{"formula": "SnPbCd2Zn4Te8", "sg": "Pm", "case": "-2.4% biaxial strain in the (010) plane", "xc": "r2SCAN meta-GGA", "V/N [Å³ per atom]": 31.8}
{"formula": "lithium niobium oxide (LiNbO3)", "sg": "No. 12", "case": "under uniaxial strain of +1% in the [010] direction", "xc": "CHGNet 0.3.0+D3(BJ) (machine-learned potential)", "V/N [Å³ per atom]": 12.0, "measured": "unstrained LiNbO3 (R3c): volume 10.62 Å³/atom (diffraction)"}
{"formula": "Sn2SiGeO8", "sg": "No. 65", "case": "pressure: 4 GPa", "xc": "SevenNet-0 (machine-learned potential)", "V/N [Å³ per atom]": 10.5}
{"formula": "KBSi2O6", "sg": "P212121", "case": "-3% uniaxial strain along [001]", "xc": "r2SCAN meta-GGA", "V/N [Å³ per atom]": 12.0, "measured": "unstrained KBSi2O6 (P212121): volume 12.23 Å³/atom (diffraction)"}
{"formula": "In2Cd3GeO8", "sg": "No. 8", "xc": "SevenNet-0+D3(BJ) (machine-learned potential)", "V/N [Å³ per atom]": 13.9}
{"formula": "thortveitite (Sc2Si2O7)", "sg": "No. 12", "xc": "SevenNet-l3i5 (machine-learned potential)", "V/N [Å³ per atom]": 11.8, "measured": "volume 11.47 Å³/atom (diffraction)"}
{"formula": "Ga6BAs3Sb4", "sg": "R3m", "xc": "DFT (PBE)", "V/N [Å³ per atom]": 25.7}
{"formula": "titanium tungsten carbide (Ti3W3C5)", "sg": "No. 8", "case": "under biaxial strain of +0.8% in the (001) plane", "xc": "DFT (PBEsol)", "V/N [Å³ per atom]": 10.9}
{"formula": "La2SSe2", "sg": "No. 187", "xc": "PET-OMat-S+D3(BJ) (machine-learned potential)", "V/N [Å³ per atom]": 33.9}
{"formula": "FeSi", "sg": "P63/mmc", "case": "started as NiAs type", "xc": "SevenNet-l3i5 (machine-learned potential)", "V/N [Å³ per atom]": 11.2}
{"formula": "LiBiS2", "sg": "P3m1", "case": "at 6 GPa", "xc": "PET-OMAD-S (machine-learned potential)", "remark": "doubtful", "V/N [Å³ per atom]": 23.2}
{"formula": "Mn-Fe-Pt-Ni compound MnFePtNi", "sg": "No. 47", "xc": "DFT (PBEsol)", "V/N [Å³ per atom]": 12.3}
{"formula": "silver tantalum niobium oxide (Ag2TaNbO6)", "sg": "No. 146", "xc": "DFT (PBEsol)", "V/N [Å³ per atom]": 12.0}
{"formula": "SnCsClI2", "sg": "No. 47", "case": "under biaxial strain of +1% in the (001) plane", "xc": "SevenNet-0 (machine-learned potential)", "V/N [Å³ per atom]": 44.8}
{"formula": "Mo-Al compound MoAl5", "sg": "No. 182", "xc": "PET-OMAD-S (machine-learned potential)", "V/N [Å³ per atom]": 15.1, "measured": "volume 15.43 Å³/atom (diffraction)"}
{"formula": "Ag-Cu-Ni-Sn compound AgCuNiSn", "sg": "No. 216", "case": "under biaxial strain of +1.5% in the (001) plane", "xc": "DFT (PBE)", "V/N [Å³ per atom]": 15.5}
{"formula": "hafnium zirconium silicide (HfZrSi2)", "sg": "No. 26", "case": "under biaxial strain of +0.8% in the (010) plane", "xc": "DFT (PBE)", "V/N [Å³ per atom]": 17.7}
{"formula": "Hf2ZrTiO8", "sg": "P-4m2", "xc": "MACE-MPA-0 (machine-learned potential)", "V/N [Å³ per atom]": 11.1}
{"formula": "vacancy-ordered double perovskite PtCs2I6", "case": "under biaxial strain of +0.8% in the (111) plane", "xc": "r2SCAN meta-GGA", "V/N [Å³ per atom]": 43.5, "measured": "unstrained PtCs2I6 (Fm-3m): volume 38.59 Å³/atom (diffraction)"}
{"formula": "tungsten oxide (WO3)", "sg": "No. 113", "case": "under biaxial strain of +2% in the (001) plane", "xc": "PET-OMat-S (machine-learned potential)", "remark": "doubtful", "V/N [Å³ per atom]": 14.8, "measured": "unstrained WO3 (P21/c): volume 13.24 Å³/atom (diffraction)"}
{"formula": "4H-SiC", "sg": "No. 186", "case": "input structure: variant 2 in space group P63mc", "xc": "r2SCAN meta-GGA", "V/N [Å³ per atom]": 10.3, "measured": "SiC (R3m): volume 10.33 Å³/atom (diffraction)"}
{"formula": "Gd-Na-In-Hg compound GdNaInHg", "sg": "No. 129", "xc": "DFT (PBE)", "V/N [Å³ per atom]": 26.1}
{"formula": "LiBaP", "sg": "P-6m2", "xc": "DFT (PBE)", "V/N [Å³ per atom]": 25.4}
{"formula": "SnIn2Te4", "sg": "I-4m2", "xc": "r2SCAN meta-GGA", "V/N [Å³ per atom]": 32.3}
{"formula": "SrGaGeH", "sg": "P3m1", "xc": "PET-OMAD-S (machine-learned potential)", "V/N [Å³ per atom]": 18.5}
{"formula": "mercury lead oxide (HgPbO3)", "sg": "No. 155", "case": "under biaxial strain of +2% in the (0001) plane", "xc": "DFT (PBE)", "V/N [Å³ per atom]": 15.6}
{"formula": "Ta-Co compound TaCo2", "sg": "No. 227", "case": "under biaxial strain of -1% in the (111) plane", "xc": "EAM (force field)", "V/N [Å³ per atom]": 12.9, "measured": "unstrained TaCo2 (Fd-3m): volume 12.59 Å³/atom (diffraction)"}
{"formula": "In4AlGaN6", "sg": "Cm", "xc": "SevenNet-l3i5 (machine-learned potential)", "V/N [Å³ per atom]": 14.3}
{"formula": "GaBP2", "sg": "No. 160", "case": "under uniaxial strain of -1% in the [0001] direction", "xc": "rSCAN", "V/N [Å³ per atom]": 15.9}
{"formula": "GeSb2P2I2", "sg": "No. 160", "xc": "PET-MAD-S 1.6 (machine-learned potential)", "V/N [Å³ per atom]": 27.5}
{"formula": "ferroelectric LiTaO3", "sg": "R3c", "case": "-1% biaxial strain in the (0001) plane", "xc": "DFT (PBE)", "V/N [Å³ per atom]": 10.7, "measured": "unstrained LiTaO3 (R3c): volume 10.57 Å³/atom (293 K, diffraction)"}
{"formula": "vanadium tungsten carbide (VWC2)", "sg": "No. 25", "xc": "DFT (PBE)", "V/N [Å³ per atom]": 10.0}